A (100) film of In2AlN3 (film thickness ~10 Å, plane indexed on the ordered lattice, Sc replacing the outermost In atoms) was studied in WC, where its ionization potential (IP) equals 3.11 eV.
Within DFT (r2SCAN), Al2PAs (11-20) in R3m (3.9 Å thick) is found to have an ionization potential (IP) of 6.09 eV.
The (100) surface of ZrO2 in Pca21 (7.9 Å film) was studied in DFT (PBE), where its ionization potential (IP) equals 7.37 eV.
In4AlAs2Sb3 (010) in Cm (4.5 Å thick) was studied in PBE+D3(BJ), where its ionization potential (IP) equals 4.82 eV.
A sheet of BiSbSe3 was studied in LAK, where its ionization potential (IP) equals 5.77 eV.
A neutral Zr vacancy in a sheet of ZrS2 (36-atom cell) was studied in PW91 (remark: doubtful), where its ionization potential (IP) equals 6.43 eV.
Within PBE+D3(BJ), MgCdSe2 (11-20) in R3m (4.3 Å thick) is found to have an ionization potential (IP) of 6.11 eV.
Within RPBE, a sheet of Bi2Sb2SeTe5 (remark: doubtful) is found to have an ionization potential (IP) of 4.98 eV.
A sheet of SnPt2S2TeSe3 was studied in LAK (remark: doubtful), where its ionization potential (IP) equals 5.92 eV.
Within DFT (PBEsol), CaAl2Si2-type BaCd2As2 (10-11) in P-3m1 (13.9 Å thick) is found to have an ionization potential (IP) of 4.34 eV.
A (111) slab of cubic diamond (C) (film thickness: 4.1 Å, termination: H) was studied in DFT (PBE), where its ionization potential (IP) equals 4.04 eV.
The (010) surface of CdHg2Te3 in Imm2 (6.9 Å film) was studied in DFT (PBEsol), where its ionization potential (IP) equals 5.11 eV.
Within DFT (PBE), CaHfO2F2 (11-20) in R3m (7.3 Å thick) is found to have an ionization potential (IP) of 5.95 eV.
Within DFT (PBE), Y2O3 (010) in Pccn (6.1 Å thick) is found to have an ionization potential (IP) of 5.67 eV.
Within RPBE, monoclinic Cu2SnS3 (010) (17.5 Å thick) is found to have an ionization potential (IP) of 4.76 eV. Experiment gives Cu2SnS3 (Cc) an ionisation energy of 5.18 eV (powder, photoemission yield spectroscopy).
Within HSE06@PBE, a sheet of BiSb3SeTe5 in Cm (1-layer slab) is found to have an ionization potential (IP) of 5.11 eV.
A sheet of InGaSe2 in Cm (2 ML) was studied in PBE+D3 (remark: doubtful), where its ionization potential (IP) equals 5.59 eV.
Within DFT-LDA, InI (100) in Cmcm (7.1 Å thick) is found to have an ionization potential (IP) of 5.48 eV.
Within vdW-DF2, hexagonal La2O3 (0001) in P-3m1 (12.4 Å thick) is found to have an ionization potential (IP) of 5.87 eV.
ZrGeO4 (010) in Cmmm (10.0 Å thick) was studied in DFT (PBEsol), where its ionization potential (IP) equals 6.96 eV.
Within DFT (PBE), the (11-20) surface of SrPbTe2 in R-3m (7.1 Å film) is found to have an ionization potential (IP) of 4.08 eV.
Within revPBE+D3, a sheet of Sb2Te3 in R-3m (1 layer) is found to have an ionization potential (IP) of 4.95 eV.
Mg3ZnO4 (010) in C2/m (6.0 Å thick) was studied in PBE+D3(BJ), where its ionization potential (IP) equals 4.79 eV.
Zn2SeTe (11-20) in P3m1 (6.3 Å thick) was studied in PBE+D3(BJ), where its ionization potential (IP) equals 5.65 eV.
InGaZnO4 (11-20) in R3m (6.6 Å thick) was studied in DFT (PBE), where its ionization potential (IP) equals 6.21 eV.
Ga5P3As2 (11-20) in R3m (7.9 Å thick) was studied in HSE03, where its ionization potential (IP) equals 5.55 eV.
Within DFT (r2SCAN), a (110) film of KF (≈11 Å thick, K → Ag substitution at the outermost K sites) is found to have an ionization potential (IP) of 6.50 eV.
Within r2SCAN+D3(BJ), a sheet of BiSbSeTe2 in P2/m (3 layers) is found to have an ionization potential (IP) of 5.02 eV.
A (100) film of Ga2PAs (about 8 Å thick ({11-20} on the underlying hexagonal axes), with Sb for the outermost As) was studied in revPBE, where its ionization potential (IP) equals 5.10 eV.
BaSrF4 (11-20) in R-3m (6.5 Å thick) was studied in DFT (PBEsol), where its ionization potential (IP) equals 5.74 eV.
Within DFT-LDA, a sheet of Re3S4Cl in P-1 (2 ML) is found to have an ionization potential (IP) of 6.83 eV.
Within DFT (r2SCAN), a sheet of HfTiS6 (remark: doubtful) is found to have an ionization potential (IP) of 5.76 eV.